Calculated properties

## CoNbGe (Pnma), uniaxial [001] strain of +0.75%
PET-MAD-S 1.6 (machine-learned potential) results
average volume per atom: 14.0 Å³ per atom

## Cu₂BaO₂ (I4₁/amd), biaxial ε∥ = +1%, (001) plane
CHGNet 0.3.0 (machine-learned potential) results
average volume per atom: 17.1 Å³ per atom
lab value: unstrained Cu2BaO2 (I41/amd): volume = 16.48 Å³/atom (diffraction)

## bcc Pd
PBEsol results
average volume per atom: 14.7 Å³ per atom
lab value: Pd (Fm-3m): volume = 14.71 Å³/atom (diffraction)

## Nb6FeBi2 (P-62m)
r²SCAN results
average volume per atom: 18.9 Å³ per atom